DFT results

We ran r²SCAN on Sc at the coincidence-site interface joining Mo(001) to TiN(001) (solute substitution for Mo at a distance of 1.2 Å from the interface plane, one solute per 0.79 nm², 8:9 surface-cell coincidence, 45° rotation, strain on TiN -0.7% and -0.7%) (remark: not checked against measurements; an idealized interface, with no sites tried inside the TiN) and found that its ΔE_seg (bulk Mo substitutional reference, negative = exothermic segregation) is -0.72 eV.
When the band of the bend of CH bonded to two C and Pt (mixed with the C-C stretch of CH bonded to two C and Pt; the highest in wavenumber of 7 such; one mode per cell) at the reacting site after the step Pt(MeCp)Me3 → Pt(MeCp)Me2* + Me* on Ru(0001), with a quarter layer of O in hcp hollows (2×2) (1.0 nm² cell) is calculated with rev-vdW-DF2 (remark: such values missed their lab check in r2SCAN+rVV10; the product may have lower forms), the harmonic vibrational wavenumber ν̃ is 1373 cm-1.
We ran RPBE//r2SCAN+rVV10 on the reaction Al* + 3 F* + 3 CF3COOH(g) → Al vacancy + Al(CF3COO)3(g) + 3 HF(g) at a top Al atom (originally bonded to 3 O and 3 F) on fluorinated α-Al2O3(0001), with 15.3 F per nm² (1.37 nm² cell) (remark: r2SCAN+rVV10 missed its lab check on which materials etch) and found that its overall energy of reaction per atom etched is 2.92 eV.
We ran optB88-vdW on rev-vdW-DF2 geometries on an ordered monolayer of the phosphonic acid C10H6F17O3P (R-PO(OH)2 → RPO3H* + ½ H2, R = 1H,1H,2H,2H-perfluorodecyl) on bare Ir(111) surface (surface density 3.14 molecules per nm², 2 in each cell) (remark: not checked against measurements; a thicker slab probably binds a little more strongly) and found that its per-molecule reaction energy ΔE_r (from the uncoated surface and gaseous reactant, ΔE_r < 0 favorable) is -2.48 eV.
Experimentally, AlRh (Pm-3m) has a formation enthalpy of -212.7 kJ/mol (powder, direct synthesis calorimetry). We ran r²SCAN on AlRh (Pm-3m) and found that its ΔE_f is -1.16 eV per atom.
When a vacant O site near the amorphous Al2O3/monolayer MoS2 interface (6.2 Å into the amorphous Al2O3 from interface 1, total charge +1, reaction: H in the O vacancy → the vacancy + H on a nearby anion) is calculated with HSE06+D3(BJ) + transition-state theory with a kT/h prefactor (remark: one path at one site in one model; may include a change elsewhere in the stack; not checked against measurements), the lg(k_f/s⁻¹), ZPE-corrected, at 125 °C is -25.3, the lg(k_f/s⁻¹), ZPE-corrected, at 400 °C is -9.5, the zero-point-corrected log10 of the reverse reaction rate in s⁻¹ at 125 °C is 4.3 and the zero-point-corrected log10 of the reverse reaction rate in s⁻¹ at 400 °C is 8.0.
When the Ru/o-HfO2/Ru stack in short circuit ((111)-oriented Pca2_1 film, (0001)-oriented metal) (6 cation planes thick, hcp Ru strained to fit the film, abrupt single-domain model, polarization counted from cubic fluorite, with 1/2 O removed and 1/2 N added for each outermost cation at its top interface, polarized toward the top interface, at the interface that the polarization points away from) is calculated with r2SCAN+rVV10 (remark: not checked against measurements), the surface density of contacts between the film's O and the electrode's Ru is 11.1 per nm², the shortest contact distance between film O and electrode Ru atoms is 1.98 angstrom, the average O(film)–Ru(electrode) bond length is 2.22 angstrom, the surface density of contacts between the film's Hf and the electrode's Ru is 33.4 per nm², the shortest contact distance between film Hf and electrode Ru atoms is 2.96 angstrom and the average Hf(film)–Ru(electrode) bond length is 3.43 angstrom.
When H interstitial close to the Si(111)/Si3N4 interface (distance to interface 2 = 0.1 Å, in a-Si3N4, CN(N) = 1 at q = +1, CN(Si) = 1 at q = -1) is calculated with TASK (remark: one site in one model; the same calculation in HSE06 missed its lab check), the Fermi energy relative to the Si VBM at which charge states +1 and 0 are equally stable is 0.25 eV and the Fermi energy relative to the Si VBM at which charge states 0 and -1 are equally stable is 0.38 eV.
We ran r2SCAN+rVV10 on 2-atom Fe nucleus on a substrate-free MoS2 monolayer with one S vacancy for every 16 top S sites (lowest-energy structure lying parallel to the surface) (remark: its magnetic state differs between methods) and found that its shortest intracluster Fe–Fe distance is 2.17 angstrom, its d_min to surface S is 2.32 angstrom, its total Bader charge of the cluster is 0.73 e, its net Hirshfeld spin moment of the cluster is 4.9 Bohr magnetons and its binding energy of the cluster to the surface, relative to the free cluster in the same frozen geometry (positive if bound) is 4.67 eV.
When an O atom (bonded to 1 Ga and 2 Zn; 2.74 Å from the defect) at interstitial H (charge +1; as a hydroxyl; nearest metals Zn at 2.3 Å, Ga at 2.5 Å, Ga at 2.6 Å, Zn at 2.7 Å and Ga at 3.1 Å) in non-crystalline In–Ga–Zn oxide with [In]:[Ga]:[Zn] = 1:3:6 is calculated with LAK on r2SCAN geometries (remark: such values missed their lab check; a learned potential made the glass), the ¹⁷O QCC (C_Q) is 4.78 MHz.
We ran HISS on Pd on In's site in zinc-blende InP (F-43m) (net spin 3 μB at charge 0 and 2 μB at charge -1) (remark: the spin is unsure; such values missed their lab check) and found that its free-to-bound emission linewidth at 0 K (electron capture in charge state 0) is 0.14 eV and its emission FWHM at 0 K for hole capture in charge state -1 is 0.13 eV.
When the reaction Al(N(CH3)2)Cl2* → Al(N(CH3)2)Cl* + Cl* on Al/Cu-terminated θ-CuAl2(101) is calculated with harmonic transition-state theory on RPBE//rev-vdW-DF2, the log₁₀ of the forward rate constant k_f (s⁻¹) at 200 °C is 8.0, the log₁₀ of the forward rate constant k_f (s⁻¹) at 300 °C is 8.8, the log₁₀ of the forward rate constant k_f (s⁻¹) at 400 °C is 9.3, the lg(k_rev/s⁻¹) at 300 °C, site-normalised, unit coverages is 9.5 and the log10 of the reaction probability per incident gas molecule at 300 °C is -1.3.
When a Zn atom (neighbours O at 1.94, 1.96 and 2.01 Å; H at 1.78 Å; nearest metal In at 2.86 Å; 1.78 Å from the defect) at an O vacancy with one H 3.4 Å away (charge 0; as H on metal; the missing O was bonded to 1 In, 2 Ga and 1 Zn; the metals nearest to the vacant site are In at 1.8 Å, Zn at 2.0 Å, Ga at 2.5 Å, Ga at 3.2 Å and Ga at 3.3 Å) in amorphous In-Ga-Zn oxide (In:Ga:Zn = 1:2:1) is calculated with LAK on r2SCAN geometries (remark: a learned potential made the glass; this form is never the stable one in HSE06), the local s spin magnetization inside the PAW sphere is 0.004 electrons, the p-projected spin density integrated over the atomic PAW sphere is 0.022 electrons and the net spin of d character in the atom's projector augmented-wave sphere is 0.022 electrons.
When a surface As atom (bonded to 3 Ga, and to Ti of the adsorbate; 0.2 Å below the adsorbate-free surface's top heavy atom) beside the adsorbed product of the step Ti(NMe2)4 → Ti(NMe2)3* + NMe2* on bare GaAs (110) substrate (at a coverage of 0.74/nm²) is calculated with PBEsol ΔSCF on r2SCAN+rVV10 geometries (remark: its lab check passed, but had no case like this; the product may have lower forms), the As 3d5/2 CLS relative to the substrate component is 0.01 eV.
We ran r2SCAN+rVV10 on the band of the scissor of NH2 bonded to two Hf (3 modes per cell) at the reacting site before the step N-H* + HfCl4 → N-HfCl3* + HCl on aminated m-HfO2(001) (bridging NH2: 3.8 nm⁻², bridging OH: 3.8 nm⁻²) (cell area 1.1 nm²) (remark: such values missed their lab check in r2SCAN+rVV10) and found that its ω_harm (intensity-weighted mean) is 1561 cm-1 and its harmonic wavenumber after deuteration (H → D) is 1149 cm-1.
When the ligand transfer F* + Zn(C2H5)2 → C2H5* + ZnF(C2H5), which hands C2H5 to a top Al atom (originally bonded to 4 F and 2 O) on AlOF in the amorphous phase (1.39 nm² surface cell) is calculated with r2SCAN+rVV10 (remark: this method missed its lab check on barriers; one site of one small amorphous model; the starting site has a lower form), the activation energy from the adsorbed state is 0.88 eV, the transition state energy with respect to the separated reactants is 0.09 eV and the barrier for the reverse step, starting from the adsorbed products is 0.22 eV.
We ran HISS on an N vacancy with added H and F near the interface of Si3N4 on the polar faces of GaN (depth 1.2 Å in a-Si3N4 from interface 1 with the Ga face (0001) of GaN) (remark: one site in one model; the same calculation in HSE06 missed its lab check) and found that its +3/+1 trap level above the GaN valence band edge is 1.73 eV.
When vanadium at the Ti position in tetragonal TiSrO3 (charge 0, spin 1/2, about C1 symmetry, nucleus: Ti with 6 O at 1.87 to 2.05 Å, 3.87 Å from the atom with the most spin, mean of 2 alike) is calculated with HSE06 (remark: hardly checked against measurements for such a metal; some of the distortion may be the host's own), the ⁴⁷Ti principal hyperfine coupling constant (smallest in magnitude) is 0.93 MHz, the intermediate-magnitude principal value of the ⁴⁷Ti hyperfine tensor is 1.00 MHz, the largest-magnitude principal value of the ⁴⁷Ti hyperfine tensor is 1.29 MHz and the core-polarization contribution to the ⁴⁷Ti isotropic hyperfine coupling is 0.35 MHz.
We ran r2SCAN+rVV10//rev-vdW-DF2 on Al(C2H5)3 on RuAl(100) with Al termination and an F precoverage of 11.2 per nm² (surface cell area 1.07 nm²) (remark: the same calculation in rev-vdW-DF2 missed its lab check on clean surfaces; the layer rearranges into a higher form than its reference, and a lower one may exist; it may split as it lands) and found that its chemisorption or physisorption energy (negative if bound) is -1.58 eV.
When a v_Zn-S_O pair in wurtzite ZnO (lowest-energy structure taken separately for each charge) is calculated with HSE06 (remark: not checked against measurements), the transition level ε(0/2−) measured from the VBM is 1.71 eV, the pressure derivative of the (0/-2) level position above the valence-band maximum is 10 meV/GPa and the pressure coefficient of the (0/-2) transition level relative to the conduction band, as depth below the CBM is 7 meV/GPa.
When Pd_B in zinc-blende BP (F-43m) is calculated with DD-RSH-CAM (remark: less sure for a partly filled d or f shell; a charge may not be stable), the transition level ε(2+/+) measured from the VBM is 0.07 eV and the transition level ε(2+/+) measured down from the CBM is 1.89 eV.
We ran PBEsol on HSE06 geometries on a v_O-F_O pair in zircon (ZrSiO4) (charge -2, spin 1/2, about Cs symmetry, nucleus: Zr with 6 O at 2.11 to 2.33 Å and 1 F at 2.26 Å, 3.38 Å from the atom with the most spin) (remark: not checked against measurements) and found that its e²qQ/h (⁹¹Zr) is -29.4 MHz.
We ran HSE06 on interstitial H near the interface of SiO2 on the polar faces of 4H-SiC (model 3) (1.7 Å into the 4H-SiC from interface 1, the Si face, (0001), of 4H-SiC against SiO2, bonded to 1 C at charge +1, bonded to 3 Si at charge -1) (remark: one site in one model; shallow levels aren't counted) and found that its stable charge state at the VBM of 4H-SiC is 1 e and its q(E_F = E_C), 4H-SiC is -1 e.
We ran HSE06 on Y on Al's site next to a vacancy of N in wurtzite AlN (P63mc) (charge -1, spin 1, about Cs symmetry, nucleus: N with 4 Al at 1.87 to 1.94 Å, 3.56 Å from the atom with the most spin, mean of 2 alike) (remark: the ground state is unsure) and found that its p-projected spin magnetization within the atom's PAW sphere is 0.032 electrons.
We ran PBEsol on the band of the in-plane vibration of H bonded to three Rh (the higher in wavenumber of 2 such; one mode per cell) at the reacting site before the step F* + H* → HF (earlier: HF dissociates at a bond to H) on clean Rh(111) surface (cell area 1.0 nm²) (remark: such values missed their lab check in r2SCAN+rVV10) and found that its harmonic vibrational wavenumber ν̃ is 822 cm-1.
We ran r²SCAN on ZnTe (F-43m) with Br replacing 3.12% of the Te atoms (5.6×10²⁰ cm⁻³) (periodic impurity array (q = 0), undoped r2SCAN+rVV10 latt. params., w/o SOC) (remark: the same calculation in HSE06 missed its lab check) and found that its Burstein–Moss shift of the undoped host at the same electron concentration in the rigid-band approximation is 0.631 eV, its optical effective mass for the same electron doping modeled by a rigid Fermi-level shift in the undoped host is 0.251 m_e and its ħω_p (unscreened, undoped host in the RBA, equal electron density) is 1.75 eV.
We ran DD-PBE0 on HSE06 geometries on a N_O-La_Hf pair in ZrHfO4 (Pc) (polar orthorhombic phase, Hf and Zr in alternate (001) planes, charge +1, spin 1/2, on the O site with 2 Hf and 2 Zr at a mean 2.19 Å, about C1 symmetry, nucleus: O with 2 Hf at 2.11 to 2.25 Å and 2 Zr at 2.16 to 2.38 Å, 2.63 Å from the atom with the most spin) (remark: this charge is never the stable one) and found that its ¹⁷O A_iso is -2.85 MHz, its anisotropic ¹⁷O hyperfine coupling constant b (A∥ = a + 2b) is -2.92 MHz, its quadrupolar coupling constant χ of oxygen-17 is 1.09 MHz and its atomic spin population (Voronoi partitioning) is 0.016 electrons.
We ran r²SCAN on interstitial-type H defect near the boundary of non-crystalline Al2O3 on non-crystalline SiO2 (distance to interface 1 = 3.0 Å, in a-Al2O3, CN(O) = 1 at q = +1, CN(Al) = 2 at q = -1) (remark: one site in one model; a metastable level in HSE06; includes a wider rearrangement of the stack; the H stays a proton, with its electrons on the stack's own atoms; its depth differs with its charge; the same calculation in HSE06 missed its lab check) and found that its (+1/0) charge transition level above the a-Al2O3 VBM is 3.95 eV.
When the ligand transfer F* + AlCl(CH3)2 → CH3* + AlFCl(CH3), which hands CH3 to a top Sc atom (originally bonded to 6 F) on ScF3(100) (6-fold coordinated site) (1.62 nm² surface cell) is calculated with r2SCAN+rVV10, the zero-point energy (ZPE) contribution to the barrier height, relative to the path's starting point is -0.03 eV, the ΔZPE‡ (separated reactants → TS) is 0.07 eV, the change in zero-point energy on adsorption, before reaction is 0.08 eV and the zero-point vibrational energy correction to the overall reaction energy, separated reactants to separated products is -0.03 eV.
When the etch step (*N)2(*NH)Si(CH3) + HF(g) + H2O(g) → (*N)2(*NH)SiF + CH4(g) + H2O(g) (HF replacing CH3, with H2O as the proton's relay) on β-Si3N4(0001) with 6.0 NH2 and 6.0 NH per nm² (1.50 nm² cell) is calculated with rev-vdW-DF2//r2SCAN+rVV10 (remark: r2SCAN+rVV10 missed its lab check on barriers; a proton is already shared or passed in the adsorbed state), the activation energy from the adsorbed state is 2.00 eV.
We ran PBEsol on a single Mn adatom on Ti(0001) (unreacted with the surface) (remark: the same calculation in r2SCAN+rVV10 missed its lab check; includes a change of the slab's own moment; the program warned about an electronic state; the slab's magnetism may be an artefact) and found that its energy required to remove the adatom from the surface to vacuum as a free atom is 3.69 eV.
We ran r²SCAN on polar orthorhombic (Pca21) HfO2 with Mg on 6.25% of the cation sites and compensating vacancies on 3.12% of the O sites ((111) film at -2% biaxial strain, one quasi-random Hf30Mg2O62 cell, uniform polarization reversal with the polar and spacer layers swapping roles) (remark: the same calculation in r2SCAN+rVV10 missed its lab check; real films switch at far lower fields) and found that its ideal coercive field from the steepest point of the switching energy profile, forward is 10.4 MV/cm and its backward-switching intrinsic E_c, from the steepest gradient of the energy–polarization path is 3.4 MV/cm.